Crystal; Space group; Case; Theory; Remark; Result; measured
Fe4Co; Fmmm; +6.75% shear strain between [100] and [010]; RPBE; -; magnetic moment 2.25 μB/atom; -
low cristobalite (silicon dioxide); -; +2% uniaxial strain along [110], other dimensions held; non-SCC DFTB (tight binding); -; "E_strained − E_unstrained 1.106 meV per atom; uniaxial stress σ (positive in tension) 1.324 GPa"; -
Al2BiLaO6; P42/mcm; at 4 GPa; PET-OMAD-S (machine-learned potential); -; average volume per atom 10.6 A^3/atom; -
WNbSe4; P-3m1; -0.8% biaxial strain in the (0001) plane; r2SCAN+D3(BJ); -; average volume per atom 21.0 A^3/atom; -
HgRbBr3; Pm-3m; -; PET-OMat-S (machine-learned potential); -; incompressibility 22 GPa; -
PbSi3C2Ge2; Amm2; -; DFT (PBE); -; near-Fermi-level density of states (DOS, window half-width ≈ 0.2 eV) 0.246 states/eV per atom; -
Ru2PbCaO6; I-42m; -; DFT (PBEsol); -; magnetic moment 0.26 μB/atom; -
LaLuO3 (lanthanum lutetium oxide); P3m1; -; DFT (PBEsol); -; ΔEf -3.50 eV per atom; -
Ni2Fe2O; Cmmm; -0.75% uniaxial strain along [001]; DFT (PBE); -; magnetic moment 1.51 μB/atom; -
BiInZr2Te2; P-4m2; -; MACE-MPA-0 (machine-learned potential); -; "elastic constant C44 40.97 GPa; Poisson's ratio from the Hill-averaged bulk and shear moduli 0.302"; -
Pb3Ge2Te5; R-3m; -; DFT (PBEsol); -; ΔEf -0.24 eV per atom; -
SnSi3; Imm2; -; DFT (PBEsol); -; average volume per atom 23.2 A^3/atom; -
Ni2Co4Ir; Cm; -; DFT-LDA; -; "a-axis length 8.180 angstrom; unit cell dimension b 2.507 angstrom; unit-cell edge length c 7.307 angstrom; density ρ 12.14 g cm⁻³; mean distance to the closest neighbouring atom 2.413 angstrom; lattice angle β of the conventional cell 95.21 degrees"; -
NaTaN2; R-3m; -; DFT (PBE); -; electron band mass 0.34 m₀; -
In2SeS; -; sheet, +4% uniaxial strain in its plane, at right angles to a shortest lattice vector; r2SCAN meta-GGA; doubtful; hole effective mass (harmonic mean over directions) 2.230 m₀; -
V2F; Fmmm; -; DFT (PBEsol); -; ΔEf -0.92 eV per atom; -
Ga3P2As; P3m1; on the lattice of In3P2As; DFT (PBE); -; lowest zone-center optical phonon frequency (negative if imaginary) 66.58 1/cm; -
WMoO6; I4/mmm; at 7.5 GPa; DFT (PBEsol); -; average volume per atom 13.3 A^3/atom; -
GaIn4PSb4; Cm; +1% biaxial strain in the (010) plane; DFT (PBE); -; "a-axis length 15.19 angstrom; unit cell dimension b 4.512 angstrom; unit-cell edge length c 11.21 angstrom; density ρ 5.216 g cm⁻³; mean distance to the closest neighbouring atom 2.701 angstrom; distance from antimony to the closest atom in its first coordination shell 2.702 angstrom"; -
4H-germanium; -; -; DFT-LDA; -; average volume per atom 21.8 A^3/atom; Ge (Fd-3m): volume = 22.64 Å³/atom (298 K, diffraction)
VTaN2; P3m1; -1% uniaxial strain along [0001]; PET-OMat-S (machine-learned potential); -; average volume per atom 11.5 A^3/atom; -
W2Ta2CN3; P4/mmm; at 8 GPa; r2SCAN meta-GGA; -; near-Fermi-level density of states (DOS, window half-width ≈ 0.2 eV) 0.499 states/eV per atom; -
Al4P3Sb; R3m; +2% uniaxial strain along [0001]; DFT (PBE); -; "a-axis length 3.997 angstrom; unit-cell edge length c 40.30 angstrom; density ρ 2.881 g cm⁻³; mean distance to the closest neighbouring atom 2.436 angstrom; distance from aluminum to the closest atom in its first coordination shell 2.405 angstrom; largest Al–ligand distance in the first coordination shell 2.707 angstrom"; -
MgHgZnSe3; P3m1; -; DFT (PBEsol); -; "density ρ 7.069 g cm⁻³; mean distance to the closest neighbouring atom 2.708 angstrom; a-axis length 3.872 angstrom; unit-cell edge length c 9.541 angstrom; average Se-site bond length (6 nearest neighbors) 2.745 angstrom"; -
HgCd4Se5; Imm2; -; DFT (PBEsol); without LO-TO splitting; ω_max(Γ) 191 1/cm; -
hexagonal sodium antimonide; -; -0.75% biaxial strain in the (0001) plane; WC; without LO-TO splitting; ω_max(Γ) 206 1/cm; -
Ga3PAs2; P3m1; -; DFT-LDA; -; lowest zone-center optical phonon frequency (negative if imaginary) 56.38 1/cm; -
PbSe (lead(II) selenide); Cmcm; -; DFT-LDA; -; average volume per atom 26.6 A^3/atom; PbSe (Fm-3m): volume = 28.45 Å³/atom (120 K, diffraction)
In3Cu2; C2/m; at 7.5 GPa; PBEsol+D3(BJ); -; near-Fermi-level density of states (DOS, window half-width ≈ 0.2 eV) 0.330 states/eV per atom; -
Nb4BCP2; P-3m1; -; SevenNet-0 (machine-learned potential); -; average volume per atom 14.2 A^3/atom; -
SnGe2SiO8; Pmmm; -0.75% biaxial strain in the (001) plane; DFT (PBE); -; "lowest zone-center optical phonon frequency (negative if imaginary) 102.4 1/cm; mean high-frequency relative permittivity 4.288; orientationally averaged refractive index in the long-wavelength limit 2.071"; -
Ir3AgPt; R3m; -; DFT (PBE); -; average volume per atom 15.2 A^3/atom; -